First-principles data

[PBEsol] PbSnO2, nanosheet (remark: doubtful): electron affinity χ = 3.2 eV
[PET-OMAD-S (machine-learned potential)] Ni2AlAs (Pmn21, No. 31): average volume per atom = 13 Å3/atom
[PBE] ordered In0.5Al0.5P0.5As0.5 (P3m1, No. 156), (0001) plane strained biaxially by -2.4%, remaining dimensions unchanged: theoretical band gap = 0.7 eV
[SevenNet-l3i5 (machine-learned potential)] cubic perovskite SrHfO3: E − E(I4/mcm) = 25.90 meV atom⁻¹
[r2SCAN] NaLiFe4O6 (P-3m1): net spin moment = 1.5 Bohr magnetons per atom
[LDA] NiIn3 (Pm-3m, No. 221): E_f = 0.2 eV per atom
[HSE06@PBE] Cs3Cl2I (P-6m2, No. 187): theoretical band gap = 4.6 eV
[r2SCAN] 2H-SiC (P63mc), started as wurtzite: relative permittivity εr (electronic contribution, averaged over directions) = 6.582, static refractive index n(0) averaged over directions = 2.566, ne − no = 0.066 [observed: electronic permittivity 6.51 (in the basal plane, long-wavelength limit of Cauchy fit to measured indices), refractive index 2.6686 (2H, at 500 nm); SiC (moissanite, P63mc): size of the birefringence 0.043 (synthetic)]
[PET-OMat-S+D3(BJ) (machine-learned potential)] ordered Hg0.25Zn0.75S0.75Se0.25 (P3m1, No. 156): lowest ω_opt(Γ) (< 0 if imaginary) = 32.05 cm^-1
[HSE06@PBE] ordered Mg0.25Cd0.25Zn0.5O (Pm, No. 6), +3% (100) biaxial strain: theoretical minimum direct band gap = 2.339 eV
[LDA] Be2TeS (P-4m2) (remark: doubtful): conduction-band effective mass = 0.35 m_e
[PET-OMat-S (machine-learned potential)] Zr2Ti2CoPt (C2/m): compression modulus = 142 GPa